Simulation summary

* trigonal Sr3GeTe (P3m1): PBEsol mean atomic volume 35.3 Å³/atom
* trigonal VTiSr2Te6 (P-3m1): PBE magnetic moment per atom 0.13 μB per atom
* willemite-II Si3N4, at 5 GPa: GFN1-xTB (tight binding) mean atomic volume 10.2 Å³/atom [experiment: Si3N4 (P63/m) at ambient pressure: volume = 10.42 Å³/atom (diffraction)]
* Li2Ca4ZnCd (R-3m): PET-MAD-S 1.6 (machine-learned potential) mean atomic volume 27.6 Å³/atom
* GeBi2Sb2Te7 (P-3m1): rev-vdW-DF2 ΔE_f -0.16 eV/atom
* rhombohedral InGa4P4As (R3m): GFN1-xTB (tight binding) (remark: without LO-TO splitting) ω_max(Γ) 370 1/cm
* wurtzite GaSb (P63mc): PBE (remark: doubtful: it includes the strain energy of another functional's geometry) ΔE_f -0.15 eV/atom [experiment: GaSb (F-43m): formation enthalpy = -41.8 kJ/mol (298 K)]
* GeSi2O6 (C222), +3% biaxial strain in the (010) plane: r²SCAN computed E_g (direct) 5.188 eV
* tetragonal Ga2AsBi (P-4m2), on the lattice of Ga2AsSb: PET-OMat-S (machine-learned potential) VRH shear modulus G 28.43 GPa, isotropic Young's modulus in the Voigt–Reuss–Hill (VRH) scheme 73.46 GPa, single-crystal elastic constant C11 102.8 GPa, single-crystal elastic constant C12 30.64 GPa, single-crystal elastic constant C13 45.35 GPa, single-crystal elastic constant C33 81.47 GPa
* NbPt2SeTe5 (P3m1): MACE-MPA-0 (machine-learned potential) (remark: doubtful: it includes the strain energy of another functional's geometry) ΔE_f -0.40 eV/atom
* NbSe2, nanosheet, +1.2% biaxial strain in its plane: GFN1-xTB (tight binding) (remark: without LO-TO splitting) ω_max(Γ) 254 1/cm
* trigonal Al2GaYN4 (P3m1): MACE-MPA-0 (machine-learned potential) ΔE_f -1.08 eV/atom
* BaCaYAsO6 (F-43m): PBE minimum optical phonon frequency ω_min at the Γ point (imaginary modes negative) -131.5 1/cm, average high-frequency dielectric constant 4.313
* orthorhombic TaAlO4 (Cmc21): r²SCAN mean atomic volume 11.9 Å³/atom [experiment: TaAlO4 (C2/m): volume = 11.73 Å³/atom (diffraction)]
* rhombohedral WTi4C5 (R-3m), -0.8% biaxial strain in the (0001) plane: LAK DOS near E_F (about ±0.2 eV) 0.190 states/eV per atom
* hexagonal NbNaS2 (P63/mmc), -2.25% biaxial strain in the (0001) plane, other dimensions held: GW (G0W0 from PBE) computed E_g (direct) 1.889 eV
* Li2F (P-3m1), +1.6% uniaxial strain along [11-20]: PET-OMAD-S (machine-learned potential) energy difference ΔE with respect to the unstrained lattice 0.697 meV atom⁻¹, tension-positive uniaxial stress 1.212 GPa
* SrMnSi2 (I4/mmm): PBE magnetic moment per atom 0.53 μB per atom
* monoclinic ordered In0.5Al0.5Se (Cm): PBE0@PBE computed E_g (direct) 2.478 eV
* tetragonal RhV4Ho3B2 (P4/mbm): PBE ΔE_f -0.03 eV/atom
* tetragonal B2SbP (P-4m2): HSE06@PBE computed VBM–CBM gap 1.16 eV
* CaMnO3 (Pnma): r²SCAN (remark: not the ground state) largest single-site spin moment (m_max) 2.784 Bohr magnetons [experiment: ordered moment = 2.6 μB (for Mn)]
* CoPb2TeO6 (Fm-3m), +1% biaxial strain in the (001) plane: PBE (remark: not the ground state) mass per unit volume 8.749 g cm⁻³, average distance from each atom to its closest neighbor 2.143 Å, distance from lead to the closest atom in its first coordination shell 2.849 Å, longest Pb bond length in the first coordination shell 2.885 Å, perpendicular strain ε_⊥ along the (001) normal -1.593 % [experiment: unstrained CoPb2TeO6 (cubic, Fm-3m): density = 8.994 g/cm³ (single crystal, X-ray density from cell)]
* rhombohedral Mg2Ag2CO (R3m): PBEsol cell parameter a 3.212 Å, unit-cell parameter c 29.93 Å, mass per unit volume 5.447 g cm⁻³, average distance from each atom to its closest neighbor 2.217 Å, distance from magnesium to the closest atom in its first coordination shell 1.907 Å, longest Mg bond length in the first coordination shell 2.255 Å